DFT results

## tetragonal Co6BSnPb (space group P4_2/mmc, tetragonal)
DFT (r2SCAN) results
remark: doubtful: it includes the strain energy of another functional's geometry
configurational energy (F-43m ordering taken as zero): -3.712 meV atom⁻¹

## tetragonal Nb3Se2 (space group I4/mmm, tetragonal)
r2SCAN+D3(BJ) results
lattice constant a: 3.393 angstrom
cell length c: 16.67 angstrom
D_calc: 7.555 g/cc
mean nearest-neighbour (NN) spacing: 2.697 angstrom
shortest center-to-vertex distance in the Se coordination polyhedron: 2.679 angstrom
longest Se bond length in the first coordination shell: 2.768 angstrom

## trigonal Zn3MgS4 (space group P3m1, trigonal)
HSE06@PBE results
computed min. direct gap: 3.518 eV
lab value: Zn0.75Mg0.25S (alloy, P63mc): band gap = 3.95 eV (film, 300 K, optical transmission)

## trigonal Zn4Hg3CdSe8 (space group P3m1, trigonal), (10-10) plane strained biaxially by -1.6%
DFT (r2SCAN) results
volume per atom: 25.5 A^3/atom

## orthorhombic NiMg2O3 (space group Immm, orthorhombic)
DFT-PBEsol results
highest spin moment of any atom: 1.418 Bohr magnetons

## hexagonal PdRhAs (space group P-62m, hexagonal), -1% uniaxial deformation along [0001]
r2SCAN-L results
electronic density of states near the Fermi level (within about 0.2 eV): 0.287 states/eV per atom

## CoNiSn2 (space group P21/m)
r2SCAN+rVV10 results
electronic density of states near the Fermi level (within about 0.2 eV): 0.588 states/eV per atom

## WReS2Te2 (space group Cm), at 2 GPa
DFT (LDA) results
volume per atom: 20.0 A^3/atom

## monoclinic Pt3ZrGe2Si2 (space group Pm, monoclinic)
DFT-PBEsol results
D_calc: 10.77 g/cc
mean nearest-neighbour (NN) spacing: 2.454 angstrom
lattice constant a: 6.260 angstrom
unit-cell parameter b: 3.772 angstrom
cell length c: 6.339 angstrom
β angle of the conventional unit cell: 115.3 degrees

## trigonal Ga2Mg2S2Se3 (space group P-3m1, trigonal)
HSE12 results
computed bandgap energy: 2.01 eV

## rhombohedral CuAuF6 (space group R-3, rhombohedral)
hybrid DFT (HSE06) results
remark: doubtful
computed min. direct gap: 0.632 eV

## monoclinic Ca4GeTe2S3 (space group C2, monoclinic), -2.4% uniaxial deformation along [100]
DFT (r2SCAN) results
volume per atom: 26.4 A^3/atom

## Y3FeIn5 (space group P-62m)
PBEsol+SOC results
remark: not the ground state
magnetic moment: 0.16 Bohr magnetons per atom

## Ba2CuNi3P8 (space group P-4m2), -3.6% uniaxial strain along [110], other dimensions held
DFT (r2SCAN) results
mean nearest-neighbour (NN) spacing: 2.339 angstrom
shortest center-to-vertex distance in the Cu coordination polyhedron: 2.261 angstrom
longest Cu bond length in the first coordination shell: 2.261 angstrom

## Mo3Se4Te2 (space group P3m1), at 4 GPa
r2SCAN+D3(BJ) results
computed bandgap energy: 0.61 eV

## trigonal VTiS2 (space group P312, trigonal)
DFT (r2SCAN) results
formation enthalpy: -1.30 eV atom⁻¹